[revPBE] rhombohedral Na2NbSbO6 (space group R3, rhombohedral) (remark: doubtful: it includes the strain energy of another functional's geometry): formation energy = -1.9 eV/atom
[LDA (VWN)] rhombohedral Bi2S3 (bismuth(III) sulfide) (space group R-3m, rhombohedral), isolated sheet, N = 2 layers: calculated band gap = 0.7 eV [lab value: bulk Bi2S3 (orthorhombic, Pnma): band gap = 1.3 eV]
[r2SCAN+SOC] trigonal Hg3Zn3Se3Te2S (space group P31m, trigonal), Al_{Zn}, 1/9 substitution (remark: doubtful: it includes the strain energy of another functional's geometry): substitution energy = 0.5 eV
[HSE06@PBE] Cs2PtC2 (space group P-3m1), (11-20) surface, 5.6 Å film: calculated smallest direct gap = 1.982 eV
[r²SCAN] trigonal Ta2NbC3 (space group P-3m1, trigonal), neutral C_{i}, 24-atom supercell, referenced to the pure elements: formation energy = 5.4 eV
[MACE-MPA-0 (machine-learned potential)] In2AlSb2As (space group P3m1): formation energy = -0.2 eV/atom
[PBEsol] β-silicon nitride (0001) surface, film thickness 4.4 Å (remark: doubtful: it includes the strain energy of another functional's geometry): surface energy = 3.1 J/m2 [lab value: Si3N4 (phase not stated): mean surface energy = 1.8 J/m² (powder, clean, not oxidised)]
[PBE] orthorhombic Ta2VC3 (001) surface (space group Immm, orthorhombic), film thickness 14.0 Å: density of states within about 0.2 eV of the Fermi level = 0.594 states/eV per atom